DFT results

| formula | symmetry | case | theory | remark | formation energy [eV atom⁻¹] | experiment |
|---|---|---|---|---|---|---|
| Ta2MoO8 | #35 | - | DFT-PBEsol | - | -2.57 | - |
| Mg4Hg2STe5 | P3m1 | - | DFT-r2SCAN | - | -0.66 | - |
| V2CrMn3 | #166 | - | RPA@r2SCAN | doubtful: it includes the strain energy of another functional's geometry | -0.03 | - |
| Al5P2As3 | Imm2 | - | MACE-MPA-0 (machine-learned potential) | - | -0.54 | - |
| FeCo4Pt6Rh | #25 | - | vdW-DF2 | doubtful: it includes the strain energy of another functional's geometry | 0.08 | - |
| Bi2Si3Se9 | #176 | - | rev-vdW-DF2 | - | -0.22 | - |
| MgMn5Se6 | #189 | - | DFT-PBEsol | doubtful: two programs disagree under PBEsol | -0.30 | - |
| Sc2AsPO6 | #160 | - | r2SCAN+rVV10 | doubtful: it includes the strain energy of another functional's geometry | -2.71 | - |
| Zn2Si2P3Bi | #5 | - | PET-OMat-S (machine-learned potential) | - | -0.12 | - |
| SrLaCd2Si2 | Pmma | - | SevenNet-l3i5 (machine-learned potential) | - | -0.43 | - |
| NiAgAl4 | #123 | - | SevenNet-l3i5 (machine-learned potential) | - | -0.31 | - |
| cubic perovskite PbSnO3 | Pm-3m | - | RPA@r2SCAN | - | -1.59 | - |
| SnCl3Br | Pmn21 | - | TM | doubtful: it includes the strain energy of another functional's geometry | -1.02 | - |
| Ge2AlTaO6 | #148 | R-3 order with 100% unlike pairs | r2SCAN+rVV10 | doubtful: it includes the strain energy of another functional's geometry | -2.40 | - |
| YNi4Si6 | I-42m | - | DFT-r2SCAN | - | -0.43 | - |
| Sr2IrPt3Tl4 | P-4m2 | - | vdW-DF-C09 | - | -0.23 | - |
| Cu2MgSnS2Se2 | #5 | - | DFT-PBEsol | - | -0.56 | - |
| powellite (CaMoO4) | - | - | DFT-PBEsol | - | -2.61 | formation enthalpy = -1546 kJ/mol, or -2.671 eV/atom (298 K, Kubaschewski's thermochemical tables) |
| Rh2Al3 | P-3m1 | - | DFT-HSE06 | - | -1.01 | - |
| ordered AgBSTe0.5Se0.5 | #5 | - | DFT-r2SCAN | - | -0.17 | - |
| V2Os | #164 | - | OFR2 | - | -0.35 | - |
| Ag12Al5Ga | #189 | - | DFT-r2SCAN | - | -0.05 | - |
| ZrPdGe | #62 | - | DFT-r2SCAN | - | -0.96 | - |
| C7H9NO2S | #1 | - | HSE06+D3(BJ) | doubtful: it includes the strain energy of another functional's geometry | -0.27 | - |